When S substituting for O (5-fold site) in KNbO3 in Amm2 (4.17% S) is calculated with PBEsol (remark: doubtful: the cells may differ in a second way, such as a distortion that only some of them made, so their differences needn't come from the stated change), the calculated widest gap near the Fermi level is 1.662 eV and the calculated gap between filled and empty levels is 1.662 eV.
Experimentally, BaSe3 (P-421m) has a band gap of 1.6 eV (powder, optical absorption edge). When BaSe3 in Pc, monoclinic is calculated with GW (G0W0 from PBEsol), the calculated widest gap near the Fermi level is 1.347 eV and the calculated gap between filled and empty levels is 1.347 eV.
We ran HSE06 on a neutral O vacancy (3-fold site) in NaC2O2 in P21/c (40-atom cell) and found that its calculated widest gap near the Fermi level is 3.731 eV and its calculated gap between filled and empty levels is 3.731 eV.
When Te substituting for S (site 5 of 5) in Cd6S5Se in P1, triclinic (1/10 substitution) is calculated with r2SCAN+D4, the calculated widest gap near the Fermi level is 1.334 eV and the calculated gap between filled and empty levels is 1.334 eV.
When Nb substituting for W in BaW2O6 in C2/m, monoclinic (1/8 substitution) is calculated with r2SCAN, the calculated widest gap near the Fermi level is 1.599 eV and the calculated gap between filled and empty levels is 0.000 eV.
When a neutral missing Al atom (site 6 of 7) in Al7P3As4 in P1, triclinic (calculated in a cell of 28 atoms) is calculated with TASK (remark: doubtful: the moment doesn't fit the electron count, so bands are partly filled on this k-mesh), the calculated widest gap near the Fermi level is 1.508 eV and the calculated gap between filled and empty levels is 0.000 eV.
We ran mBEEF on a neutral Te interstitial in AgMnInTe3 in P1, triclinic (calculated in a cell of 36 atoms) and found that its calculated widest gap near the Fermi level is 0.725 eV and its calculated gap between filled and empty levels is 0.725 eV.
We ran DD-RSH-CAM on a neutral interstitial Ar atom in RaMnTeO6 in P312, trigonal (calculated in a cell of 27 atoms) and found that its calculated widest gap near the Fermi level is 4.678 eV, its calculated gap between filled and empty levels is 4.678 eV, its net spin moment of the cell is 9 μB and its largest spin moment on one atom is 3.020 μB.
We ran MS-PBEl on La substituting for Ca (4-fold site) in CaHfO3 in Cmcm, orthorhombic (1/8 substitution) and found that its calculated widest gap near the Fermi level is 4.447 eV and its calculated gap between filled and empty levels is 0.000 eV.
When Ag substituting for Cu in stannite Cu2ZnSnS4 (1/10 substitution) is calculated with HSE06, the calculated widest gap near the Fermi level is 1.179 eV and the calculated gap between filled and empty levels is 1.179 eV.
When a neutral O interstitial in Sr2HfPtO6 in C2/m (30-atom cell) is calculated with PBE0+SOC, the calculated widest gap near the Fermi level is 4.327 eV and the calculated gap between filled and empty levels is 4.327 eV.
When Bi substituting for Se (site 3 of 3) in Cd5ZnS3Se3 in R3 (1 in 12) is calculated with r2SCAN+D3(BJ)-ATM, the calculated widest gap near the Fermi level is 0.361 eV and the calculated gap between filled and empty levels is 0.000 eV.
We ran TM on F substituting for N in pyrite-type GeN2 (doped with 3.12% fluorine) and found that its calculated widest gap near the Fermi level is 2.372 eV and its calculated gap between filled and empty levels is 2.372 eV.
We ran HSE06 on N substituting for O (3-fold site) in a sheet of MnTeMoO6 (1/24 substitution) (remark: not the ground state; doubtful) and found that its calculated widest gap near the Fermi level is 1.273 eV.
When Zn7S5Se2 in Imm2, orthorhombic is calculated with DSH, the calculated widest gap near the Fermi level is 3.420 eV and the calculated gap between filled and empty levels is 3.420 eV.
When a neutral C-on-Cl antisite in RbNiC2N2Cl in I4/mmm (28-atom cell) is calculated with r2SCAN+rVV10 (remark: doubtful), the calculated widest gap near the Fermi level is 0.320 eV.
We ran revPBE0 on a neutral O interstitial in Na3POS3 in Cmc21, orthorhombic (calculated in a cell of 32 atoms) and found that its calculated widest gap near the Fermi level is 5.007 eV and its calculated gap between filled and empty levels is 5.007 eV.
We ran HSE06 on Pb substituting for Ag in Ag3TaSSe3 in R3m (1 in 12) and found that its calculated widest gap near the Fermi level is 1.510 eV, its calculated gap between filled and empty levels is 0.817 eV, its net spin moment of the cell is 1 μB and its largest spin moment on one atom is 0.238 μB.
We ran HSE06 on Te substituting for As (site 3 of 3) in Ga2AlAs3 in Cc (1 in 24) and found that its calculated widest gap near the Fermi level is 1.659 eV and its calculated gap between filled and empty levels is 0.000 eV.
We ran SOGGA11-X on a neutral Li interstitial in Cr2MnZnF8 in C2/m (24-atom cell) (remark: not the ground state) and found that its calculated widest gap near the Fermi level is 4.930 eV, its calculated gap between filled and empty levels is 4.930 eV, its net spin moment of the cell is 25 μB and its largest spin moment on one atom is 4.660 μB.
Experiment gives undoped SiO2 (amorphous) a band gap of 8.9 eV (approximate). We ran LDA on N substituting for O (site 1 of 3) in SiO2 in Pnnm, orthorhombic (doped with 3.12% nitrogen) and found that its calculated widest gap near the Fermi level is 4.045 eV and its calculated gap between filled and empty levels is 0.347 eV.
When Ni substituting for B in Ca3BPO3 in P63/mmc, hexagonal (1/6 substitution) is calculated with HSE06, the calculated widest gap near the Fermi level is 2.610 eV, the calculated gap between filled and empty levels is 0.000 eV, the net spin moment of the cell is 3 μB and the largest spin moment on one atom is 1.581 μB.
When a neutral Ga-on-As antisite in NaGaAs in C2/m, monoclinic (calculated in a cell of 36 atoms) is calculated with N12-SX (remark: doubtful: the k-mesh, or the interpolation on it, may be too coarse), the calculated widest gap near the Fermi level is 0.269 eV, the calculated gap between filled and empty levels is 0.269 eV, the net spin moment of the cell is 2 μB and the largest spin moment on one atom is 0.245 μB.
We ran PBEsol on a neutral missing Te atom (next to 4 Cd) in Cd4HgSeTe4 in Cm, monoclinic (calculated in a cell of 30 atoms) and found that its calculated widest gap near the Fermi level is 0.752 eV and its calculated gap between filled and empty levels is 0.752 eV.
When BiSAt in P21/m, monoclinic is calculated with LDA, the calculated widest gap near the Fermi level is 1.108 eV and the calculated gap between filled and empty levels is 1.108 eV.
We ran r2SCAN+rVV10 on Zn substituting for Al (site 1 of 2) in Sc5Al3N8 in P2/m, monoclinic (1/6 substitution) and found that its calculated widest gap near the Fermi level is 0.899 eV and its calculated gap between filled and empty levels is 0.000 eV.
We ran r2SCAN0 on Cd2ZnS2Te in Cm, monoclinic and found that its calculated widest gap near the Fermi level is 2.443 eV and its calculated gap between filled and empty levels is 2.443 eV.
We ran DD-r2SCANH on a neutral missing Cl atom in PbFCl-type CaHCl in P4/nmm, tetragonal (calculated in a cell of 48 atoms) and found that its calculated widest gap near the Fermi level is 3.444 eV, its calculated gap between filled and empty levels is 2.361 eV, its net spin moment of the cell is 1 μB and its largest spin moment on one atom is 0.024 μB.
We ran sX-LDA on Fe substituting for Ni (site 3 of 3) in Ba6Ni5O15 in R32, rhombohedral (1/5 substitution) (remark: doubtful) and found that its calculated widest gap near the Fermi level is 2.449 eV, its calculated gap between filled and empty levels is 0.453 eV, its net spin moment of the cell is 4 μB and its largest spin moment on one atom is 4.114 μB.
When a neutral missing H atom in CsHSe in R3m, rhombohedral (calculated in a cell of 36 atoms) is calculated with HSE06, the calculated widest gap near the Fermi level is 2.140 eV, the calculated gap between filled and empty levels is 1.478 eV, the net spin moment of the cell is 1 μB and the largest spin moment on one atom is 0.883 μB.
When Ga3AlP4 in I-42m, tetragonal is calculated with r2SCAN+D3(BJ)-ATM, the calculated widest gap near the Fermi level is 1.869 eV and the calculated gap between filled and empty levels is 1.869 eV.
We ran PBEsol on Al substituting for Si (next to 2 Ge and 2 Si) in Ge3Si5 in P-4m2, tetragonal (1/20 substitution) and found that its calculated widest gap near the Fermi level is 0.228 eV and its calculated gap between filled and empty levels is 0.000 eV.